SnWO4 (P213): theory against experiment

### Bulk modulus
| source | value | notes |
|---|---|---|
| DFT-PBEsol | 19 GPa | calculated |
| DFT-r2SCAN | 19 GPa | calculated |
| r2SCAN+U+rVV10 | 27 GPa | calculated |
| expt. | 22.9 GPa | powder, synchrotron XRD in a diamond-anvil cell |

### Highest zone-center phonon (calculated without LO-TO splitting)
| source | value | notes |
|---|---|---|
| r2SCANh | 992 cm⁻¹ | calculated |
| DFT-PBEsol | 952.5 cm⁻¹ | calculated |
| r2SCAN+rVV10 | 970 cm⁻¹ | calculated |
| CHGNet 0.3.0 (machine-learned potential) | 865.5 cm⁻¹ | calculated |
| DFT-r2SCAN | 972 cm⁻¹ | calculated |
| expt. | 955.8 cm⁻¹ | Raman and infrared spectroscopy |

### Lattice constant a
| source | value | notes |
|---|---|---|
| DFT-r2SCAN | 7.348 Å | calculated |
| expt. | 7.299 Å | - |